DFT results

Q: What does r²SCAN+rVV10 give for CsHg2VCl8 (P-1, no. 2)?
A: The V/N is 28.3 Å3/atom.

Q: What does r²SCAN give for V4W3Ru (Pmmm)?
A: The V/N is 14.1 Å3/atom.

Q: What does r²SCAN give for YRh5 (P6/mmm)?
A: The V/N is 16.6 Å3/atom.
When YRh5 (P6/mmm) is measured, the volume is 16.38 Å³/atom (diffraction).

Q: What does r²SCAN+rVV10 give for Rb3CeAc2Se6 (C2/m)?
A: The V/N is 34.9 Å3/atom.

Task: estimate the r²SCAN result for K2BC3N3 (Fdd2, no. 43).
Answer: V/N 17.8 Å3/atom

Task: estimate the r²SCAN+U result for Mn3O5F (C2/m, no. 12).
Answer: V/N 9.8 Å3/atom

Q: What does r²SCAN give for Sn2GeSi (I-42d, no. 122)?
A: The V/N is 27.9 Å3/atom.

Task: estimate the r²SCAN result for YZrCu (Cmcm, no. 63).
Answer: V/N 21.9 Å3/atom

Task: estimate the r²SCAN result for BaCu2P2 (I4/mmm, no. 139).
Answer: V/N 18.0 Å3/atom

Task: estimate the r²SCAN result for La2Mn12GaGe11 (Cm, no. 8).
Answer: V/N 16.6 Å3/atom

Task: estimate the r²SCAN result for SrPtSnGe2 (I4mm, no. 107).
Answer: V/N 22.6 Å3/atom

Task: estimate the r²SCAN+U result for Li2AgCrF8 (Cmmm, no. 65).
Answer: V/N 11.5 Å3/atom